orthorhombic ZrAuInSn intermetallic (space group Pmmm, #47) / r²SCAN / crystallographic density D$_x$ 10.38 g/cm^3 / average distance from each atom to its closest neighbor 3.010 Å / unit-cell parameter a 4.165 Å / lattice parameter b 4.347 Å / c-axis lattice parameter 4.608 Å / mean distance between the indium site and the 12 closest atoms 3.094 Å
tetragonal Pt$_2$Fe$_5$Pd intermetallic (space group I4/mmm, #139) / r²SCAN / crystallographic density D$_x$ 11.93 g/cm^3 / average distance from each atom to its closest neighbor 2.662 Å / unit-cell parameter a 5.390 Å / c-axis lattice parameter 7.433 Å / average nearest-neighbor distance around Pd (CN = 12) 2.673 Å / average nearest-neighbor distance around Fe (CN = 12) 2.673 Å
tetragonal TiZr$_2$Si$_2$ (titanium zirconium silicide) (space group P4/mbm, #127) / r²SCAN / crystallographic density D$_x$ 5.379 g/cm^3 / average distance from each atom to its closest neighbor 2.598 Å / unit-cell parameter a 6.865 Å / c-axis lattice parameter 3.753 Å / mean distance between the zirconium site and the 6 closest atoms 2.770 Å
lonsdaleite (C) / r²SCAN / crystallographic density D$_x$ 3.518 g/cm^3 / average distance from each atom to its closest neighbor 1.538 Å / unit-cell parameter a 2.505 Å / c-axis lattice parameter 4.172 Å / mean distance between the carbon site and the 4 closest atoms 1.544 Å [experimental value: a = 2.49, c = 4.144 Å (diffraction); C (graphite, P63/mmc): density 2.3 g/cm³ (HOPG)]
monoclinic Ca$_6$S$_5$Te (space group C2/m, #12) / HSE / crystallographic density D$_x$ 2.966 g/cm^3 / average distance from each atom to its closest neighbor 2.825 Å / unit-cell parameter a 7.135 Å / lattice parameter b 12.35 Å / c-axis lattice parameter 7.122 Å / cell angle beta (conventional cell) 109.5 degrees
BeTe (space group F-43m), -1% uniaxial strain along [001] / r²SCAN / crystallographic density D$_x$ 5.019 g/cm^3 / average distance from each atom to its closest neighbor 2.449 Å / shortest Te–neighbor distance in the first coordination shell 2.449 Å / longest Te bond length in the first coordination shell 2.449 Å / mean lateral strain ε$_{lat}$ 0.283 % [experimental value: unstrained BeTe (F-43m): density 5.09 g/cm³]
Ga3AlN3As (space group Pm) / GGA-PBEsol / crystallographic density D$_x$ 5.430 g/cm^3 / average distance from each atom to its closest neighbor 2.006 Å / unit-cell parameter a 5.482 Å / lattice parameter b 3.337 Å / c-axis lattice parameter 5.903 Å / cell angle beta (conventional cell) 90.62 degrees
InBr (space group Fm-3m) / r²SCAN / crystallographic density D$_x$ 4.445 g/cm^3 / average distance from each atom to its closest neighbor 3.313 Å / unit-cell parameter a 6.626 Å / mean distance between the indium site and the 6 closest atoms 3.313 Å [experimental value: InBr (orthorhombic, Cmcm): density 4.96 g/cm³]
Hf2TiZr6Ag3 (space group Cmmm) / r²SCAN / crystallographic density D$_x$ 8.424 g/cm^3 / average distance from each atom to its closest neighbor 3.045 Å / unit-cell parameter a 4.454 Å / lattice parameter b 13.38 Å / c-axis lattice parameter 8.439 Å / average nearest-neighbor distance around Hf (CN = 12) 3.121 Å
tetragonal K$_2$MgGeTe$_4$ (space group I-42m, #121) / HSE / crystallographic density D$_x$ 4.204 g/cm^3 / average distance from each atom to its closest neighbor 2.881 Å / unit-cell parameter a 8.680 Å / c-axis lattice parameter 7.188 Å / mean distance between the germanium site and the 4 closest atoms 2.605 Å
tetragonal CuNi$_2$Co$_3$ intermetallic (space group P4/mmm, #123) / r²SCAN / crystallographic density D$_x$ 9.141 g/cm^3 / average distance from each atom to its closest neighbor 2.432 Å / unit-cell parameter a 2.432 Å / c-axis lattice parameter 10.98 Å / mean distance between the copper site and the 12 closest atoms 2.518 Å
monoclinic HPbSI (space group C2/m, #12) / r2SCAN+rVV10 / crystallographic density D$_x$ 5.930 g/cm^3 / average distance from each atom to its closest neighbor 2.159 Å / unit-cell parameter a 12.11 Å / lattice parameter b 4.397 Å / c-axis lattice parameter 8.874 Å / cell angle beta (conventional cell) 119.5 degrees
PbHgS2 (space group P3m1) / HSE / crystallographic density D$_x$ 6.434 g/cm^3 / average distance from each atom to its closest neighbor 2.641 Å / unit-cell parameter a 4.222 Å / c-axis lattice parameter 23.67 Å / mean distance between the lead site and the 4 closest atoms 2.870 Å
tetragonal SrFePtP$_2$ (strontium iron platinum phosphide) (space group I-4m2, #119) / r²SCAN / crystallographic density D$_x$ 7.442 g/cm^3 / average distance from each atom to its closest neighbor 2.499 Å / unit-cell parameter a 3.848 Å / c-axis lattice parameter 12.07 Å / mean distance between the platinum site and the 4 closest atoms 2.318 Å
monoclinic CsRb$_3$Tl$_2$In$_2$Te$_4$ (space group Pm, #6) / r²SCAN / crystallographic density D$_x$ 4.936 g/cm^3 / average distance from each atom to its closest neighbor 3.277 Å / unit-cell parameter a 6.474 Å / lattice parameter b 4.814 Å / c-axis lattice parameter 16.60 Å / cell angle beta (conventional cell) 90.30 degrees
orthorhombic KInSe (potassium indium selenide) (space group Cmcm, #63) / r²SCAN / crystallographic density D$_x$ 4.429 g/cm^3 / average distance from each atom to its closest neighbor 3.227 Å / unit-cell parameter a 5.527 Å / lattice parameter b 9.556 Å / c-axis lattice parameter 6.612 Å / mean distance between the indium site and the 2 closest atoms 3.306 Å
rhombohedral NiPbO$_3$ (nickel lead oxide) (space group R-3, #148) / r²SCAN / crystallographic density D$_x$ 6.827 g/cm^3 / average distance from each atom to its closest neighbor 1.924 Å / unit-cell parameter a 4.906 Å / mean distance between the lead site and the 6 closest atoms 2.737 Å
Na2N2C2SO (space group Pm) / rVV10 / crystallographic density D$_x$ 1.804 g/cm^3 / average distance from each atom to its closest neighbor 1.547 Å / unit-cell parameter a 3.782 Å / lattice parameter b 6.723 Å / c-axis lattice parameter 5.468 Å / cell angle beta (conventional cell) 104.7 degrees
TiSn5In2O2 (space group I4/mmm) / r²SCAN / crystallographic density D$_x$ 6.532 g/cm^3 / average distance from each atom to its closest neighbor 2.503 Å / unit-cell parameter a 6.432 Å / c-axis lattice parameter 11.10 Å / average nearest-neighbor distance around Ti (CN = 2) 1.858 Å / average nearest-neighbor distance around Sn (CN = 2) 2.605 Å
hexagonal Ge$_3$C (space group P-6m2, #187) / r²SCAN / crystallographic density D$_x$ 5.486 g/cm^3 / average distance from each atom to its closest neighbor 2.113 Å / unit-cell parameter a 3.614 Å / c-axis lattice parameter 12.31 Å / mean distance between the carbon site and the 4 closest atoms 2.047 Å
tetragonal BaCoNiSb$_2$ (barium cobalt nickel antimonide) (space group I-4m2, #119) / r²SCAN / crystallographic density D$_x$ 7.032 g/cm^3 / average distance from each atom to its closest neighbor 2.746 Å / unit-cell parameter a 4.415 Å / c-axis lattice parameter 12.08 Å / mean distance between the antimony site and the 4 closest atoms 2.535 Å
orthorhombic Mg$_3$SeS$_2$ (space group Cmcm, #63) / r²SCAN / crystallographic density D$_x$ 3.207 g/cm^3 / average distance from each atom to its closest neighbor 2.608 Å / unit-cell parameter a 11.15 Å / lattice parameter b 6.432 Å / c-axis lattice parameter 6.237 Å / average nearest-neighbor distance around Se (CN = 6) 2.698 Å
tetragonal LaCoAl$_5$ intermetallic (space group P4/mmm, #123) / r²SCAN / crystallographic density D$_x$ 4.277 g/cm^3 / average distance from each atom to its closest neighbor 2.645 Å / unit-cell parameter a 4.278 Å / c-axis lattice parameter 7.057 Å / mean distance between the lanthanum site and the 12 closest atoms 3.077 Å
tetragonal Hf$_3$ZrTa$_4$N$_4$ (hafnium zirconium tantalum nitride) (space group I4mm, #107) / r²SCAN / crystallographic density D$_x$ 13.72 g/cm^3 / average distance from each atom to its closest neighbor 2.151 Å / unit-cell parameter a 4.688 Å / c-axis lattice parameter 15.49 Å / average nearest-neighbor distance around Zr (CN = 5) 2.319 Å / average nearest-neighbor distance around Hf (CN = 5) 2.312 Å
LaInSe2 (space group Pmn21) / GGA-PBEsol / crystallographic density D$_x$ 6.614 g/cm^3 / average distance from each atom to its closest neighbor 2.839 Å / unit-cell parameter a 4.407 Å / lattice parameter b 7.846 Å / c-axis lattice parameter 5.978 Å / mean first-shell distance at the In site 2.645 Å
orthorhombic Zr$_2$Si$_3$ (zirconium silicide) (space group Fdd2, #43) / r²SCAN / crystallographic density D$_x$ 5.380 g/cm^3 / average distance from each atom to its closest neighbor 2.586 Å / unit-cell parameter a 8.984 Å / lattice parameter b 13.38 Å / c-axis lattice parameter 5.478 Å / mean distance between the zirconium site and the 9 closest atoms 2.849 Å
hexagonal ordered Ba$_{0.5}$Sr$_{0.5}$Zn$_2$ (space group P6/mmm, #191) / r²SCAN / crystallographic density D$_x$ 5.076 g/cm^3 / average distance from each atom to its closest neighbor 2.907 Å / unit-cell parameter a 4.578 Å / c-axis lattice parameter 8.769 Å / mean distance between the zinc site and the 3 closest atoms 2.643 Å
orthorhombic Cd$_3$Zn$_2$STe$_4$ (space group Imm2, #44) / r²SCAN / crystallographic density D$_x$ 5.515 g/cm^3 / average distance from each atom to its closest neighbor 2.668 Å / unit-cell parameter a 4.412 Å / lattice parameter b 4.413 Å / c-axis lattice parameter 31.25 Å / mean distance between the zinc site and the 4 closest atoms 2.662 Å
rhombohedral Hf$_5$GeN$_8$ (space group R-3m, #166) / r²SCAN / crystallographic density D$_x$ 10.03 g/cm^3 / average distance from each atom to its closest neighbor 2.085 Å / unit-cell parameter a 6.385 Å / c-axis lattice parameter 15.16 Å / average nearest-neighbor distance around Ge (CN = 4) 2.099 Å / average nearest-neighbor distance around Hf (CN = 4) 2.135 Å
tetragonal TiPtAl$_2$ intermetallic (space group P4/mmm, #123) / r²SCAN / crystallographic density D$_x$ 8.214 g/cm^3 / average distance from each atom to its closest neighbor 2.749 Å / unit-cell parameter a 3.977 Å / c-axis lattice parameter 3.796 Å / mean distance between the platinum site and the 12 closest atoms 2.770 Å
rhombohedral LaTiAs$_2$ (lanthanum titanium arsenide) (space group R-3m, #166) / r²SCAN / crystallographic density D$_x$ 6.175 g/cm^3 / average distance from each atom to its closest neighbor 2.754 Å / unit-cell parameter a 3.980 Å / c-axis lattice parameter 19.80 Å / mean distance between the titanium site and the 6 closest atoms 2.669 Å
cubic Ti$_2$IrRh intermetallic (space group Fm-3m, #225) / r²SCAN / crystallographic density D$_x$ 10.94 g/cm^3 / average distance from each atom to its closest neighbor 2.681 Å / unit-cell parameter a 6.191 Å / mean distance between the titanium site and the 8 closest atoms 2.681 Å